First-principles data

compound; space group; case; experimental value; method; remark; result
Ag4CuNiSn2; Pm; -3.6% biaxial strain in the (010) plane; -; PET-OMat-S (machine-learned potential); -; "elastic strain energy 13.53 meV/atom; average in-plane stress (tensile positive) -3.878 GPa"
hafnium zirconium vanadium nitride HfZr₂VN₄; Pmm2, no. 25; -; -; r2SCAN; -; average volume per atom 11 A^3/atom
magnesium tin oxide MgSn₇O₈; R3m, no. 160; -; -; PBE; -; average volume per atom 20 A^3/atom
RbPbI₂Br; Pmmm, no. 47; at a pressure of 3 GPa; -; r2SCAN; -; "lattice constant a 4.209 Å; lattice parameter b 5.632 Å; cell parameter along the c axis 8.260 Å; crystal density 5.311 g/cm³; nearest-neighbor distance averaged over all atoms 3.178 Å; minimum first-shell distance around Pb 2.816 Å"
W; Im-3m, no. 229; -; volume 15.85 Å³/atom (298 K, diffraction); PBEsol; -; average volume per atom 16 A^3/atom
4H-SiC; P6₃mc, no. 186; +3% strain along the [0001] axis, no transverse cell relaxation; unstrained SiC (3C, F-43m): smallest direct gap 6.0 eV (298 K); GW (G0W0@PBE); -; calculated smallest direct gap 4.141 eV
LiBSTe; Pmm2, no. 25; -; -; PBEsol; -; "lattice constant a 3.121 Å; lattice parameter b 4.117 Å; cell parameter along the c axis 5.801 Å; crystal density 3.952 g/cm³; nearest-neighbor distance averaged over all atoms 2.153 Å"
tungsten cadmium lead selenide W₆CdPbSe₆; P-6, no. 174; -; -; PET-OMat-S (machine-learned potential); -; ΔE_f -0.2 eV/atom
KAlF4; I-4m2; -; -; PBEsol+SOC; -; CBM effective mass 0.59 m0
magnesium zinc oxide Mg₃ZnO₄; P4/mmm, no. 123; -; -; HSE06; -; calculated smallest direct gap 4.987 eV
SrLa₃As₃S; P-6m2, no. 187; -; -; RPBE; doubtful: it includes the strain energy of another functional's geometry; ΔE_f -1.4 eV/atom
lithium aluminum bromide LiAlBr₄; -; 2D sheet; -; r²SCAN+rVV10; -; ionization potential 7.2 eV
aluminum oxide Al₂O₃; R3m, no. 160; +0.8% strain applied along the [0001] axis; unstrained Al2O3 (α, R-3c): band gap 8.7 eV (single crystal); HSE06@PBE; -; calculated smallest direct gap 5.735 eV
scandium cadmium tin oxide Sc₂Cd₃SnO₈; Cm, no. 8; +1% strain applied along the [001] axis; -; PBEsol; -; average volume per atom 14 A^3/atom
PtSe2; -; sheet; -; PBE; -; "lattice constant a 3.747 Å; nearest-neighbor distance averaged over all atoms 2.528 Å; thickness t measured between outermost atomic centres 2.617 Å; minimum first-shell distance around Se 2.528 Å; maximum first-shell Se–neighbour separation r_max 2.528 Å"
cadmium mercury telluride CdHgTe₂; P3m1, no. 156; -; -; r2SCAN; -; average volume per atom 35 A^3/atom
fct CoPt; -; -; volume 13.34 Å³/atom (diffraction); PBEsol; -; average volume per atom 13 A^3/atom
WMo intermetallic; Ama2, no. 40; -1.2% strain applied along the [010] axis; -; r2SCAN; -; "lattice constant a 5.041 Å; lattice parameter b 7.060 Å; cell parameter along the c axis 7.198 Å; crystal density 14.51 g/cm³; nearest-neighbor distance averaged over all atoms 2.588 Å; minimum first-shell distance around W 2.520 Å"
LaCrTeO6; P-31c; +1.5% uniaxial strain along [11-20]; -; PBEsol; -; average volume per atom 13 A^3/atom
hafnium zirconium titanium nitride HfZrTiN₃; P-3m1, no. 164; P-3m1 atomic arrangement with 33% mixed pairs; -; PET-OMAD-S (machine-learned potential); -; ΔE_f -1.9 eV/atom
AlBPSb; R3m; -; -; rev-vdW-DF2; -; "lattice constant a 3.161 Å; cell parameter along the c axis 25.81 Å; crystal density 4.251 g/cm³; nearest-neighbor distance averaged over all atoms 2.171 Å"
WVSe4; P-6m2; -0.75% uniaxial strain along [1-100]; -; vdW-DF-cx; -; "DOS within ~0.2 eV of E_F 0.250 states/eV per atom; degree of spin polarisation around E_F -31.87 %; maximum local spin moment 0.950 Bohr magnetons"
TaMoS₃Se; P3m1, no. 156; -2% strain applied along the [1-100] axis; -; rev-vdW-DF2; -; "DOS within ~0.2 eV of E_F 0.432 states/eV per atom; elastic strain energy 4.344 meV/atom; uniaxial stress (tension positive) -3.501 GPa"
cesium lead iodide CsPbI₃; Pm-3m, no. 221; constrained to the RbPbI₃ lattice; -; PBEsol; -; "nearest-neighbor distance averaged over all atoms 3.373 Å; ⟨d⟩ from the Cs site to its 12 NNs 4.405 Å"
nickel oxide NiO; R-3m, no. 166; -; NiO (Fm-3m): volume 9.11 Å³/atom (diffraction); PBE+U; -; average volume per atom 10 A^3/atom
cesium copper bromide CsCu₂Br₃; Cmcm, no. 63; +1% strain applied along the [010] axis; CsCu2Br3 (Cmcm): a = 9.871, b = 12.348, c = 5.813 Å (diffraction, on the paper's own axes); r2SCAN; -; "lattice constant a 9.665 Å; lattice parameter b 12.75 Å; cell parameter along the c axis 5.749 Å; crystal density 4.685 g/cm³; nearest-neighbor distance averaged over all atoms 2.670 Å; minimum first-shell distance around Cs 3.670 Å"
BAlNSb; P3m1, no. 156; at a pressure of 4 GPa; -; r2SCAN; -; DOS within ~0.4 eV of E_F 0.147 states/eV per atom
hexagonal-diamond Ge; -; under biaxial strain of -2.4% in the (10-10) plane, other dimensions fixed; -; PBEsol; doubtful: the k-mesh, or the interpolation on it, may be too coarse; frequency of the lowest Γ-point optical mode (negative values denote imaginary frequencies) 38.89 cm⁻¹
LiBeBi intermetallic; P4/nmm, no. 129; -; -; HSE06@PBE; -; calculated band gap 0.8 eV
GaAlB2N4; Cm; -3% uniaxial strain along [001]; -; PBEsol; without LO-TO splitting; maximum zone-center phonon frequency (no LO-TO splitting) 1052 cm⁻¹
cesium titanium fluoride Cs₃TiF₇; P4/mbm, no. 127; -; volume 20.60 Å³/atom (diffraction); PBEsol; -; average volume per atom 20 A^3/atom
Ta₃AlC₂ MAX phase; -; +1% strain applied along the [0001] axis; -; rev-vdW-DF2; -; DOS within ~0.4 eV of E_F 0.191 states/eV per atom